First-principles data

Na2RhF6 in P-31m, neutral H interstitial, 27-atom cell, from the pure elements / LDA (remark: doubtful: it includes the strain energy of another functional's geometry) / defect formation energy: -1.7 eV
MoPd2Ge3 (molybdenum palladium germanide) in Pmc21, (110)-oriented surface, 10.0-Å-thick slab / r2SCAN / mean distance to the nearest neighbour: 2.478 Å / distance between the film's outermost nuclei: 9.816 Å / shortest distance between two atoms: 2.438 Å
Ba2Sr3Pd in Immm, (100) surface, 4.4 Å film / PBEsol / calculated band gap: 0.0 eV
H2CoO2 in P-3m1, 2D slab, 2 layers thick / LDA / calculated band gap: 0.0 eV
Ba2BiNbO6 in C2/m, Sb substituting for Bi, 1 in 4 / r2SCAN / lattice constant a: 10.49 Å / lattice constant b: 6.062 Å / lattice constant c: 6.149 Å / mean distance from the doped site to its 6 nearest neighbours: 2.349 Å / change in volume per atom: 0.909 %
VMo3Ga2C2 (vanadium molybdenum gallium carbide) in P3m1, neutral molybdenum monovacancy (v(Mo)) (site 2 of 3), 32-atom supercell, referenced to the pure elements / PET-OMat-S (machine-learned potential) / defect formation energy: 1.2 eV
Mg2Pt in I4/mcm / r²SCAN+SOC / energy of formation: -0.7 eV/atom; vs measured: formation enthalpy -195.6 kJ/mol (powder, 298 K, solution calorimetry in tin)
La2Pd4Ga3Al in C222 / optB88-vdW / density of states within about 0.4 eV of the Fermi level: 0.655 states/eV per atom
V-Au compound VAu3 in P63/mmc, (10-10)-oriented surface, 9.9-Å-thick slab / r2SCAN (remark: not the ground state) / net moment: 0.7 μB/atom
LaOH in F-43m, (110) surface, 7.9 Å film / LDA (remark: doubtful: it includes the strain energy of another functional's geometry) / surface energy: 0.9 J/m2
Na2ThAs2 (sodium thorium arsenide) in P-3m1, (10-11)-oriented surface, 13.7-Å-thick slab / PBEsol / ionization energy: 4.4 eV
Pd-Ag-Zn compound PdAg4Zn5 in P4/mmm, (101)-oriented surface, 12.1-Å-thick slab / MACE-MPA-0 (machine-learned potential) / surface energy: 1.0 J/m2
Cs2PbF6 (cesium lead fluoride) in P-3m1 / PET-MAD-S 1.6 (machine-learned potential) / bulk modulus: 22 GPa
Ba4Al3InSn4H4 in P3m1 / MACE-MPA-0 (machine-learned potential) / energy of formation: -0.5 eV/atom
C54 RuAl2, (100)-oriented surface, 5.9-Å-thick slab / PBEsol / work function: 4.5 eV
Ga4NPAs2 in Amm2, silicon dopant on an arsenic site (Si(As)), on 1 of 8 sublattice sites / PBEsol / density of states within about 0.4 eV of the Fermi level: 0.187 states/eV per atom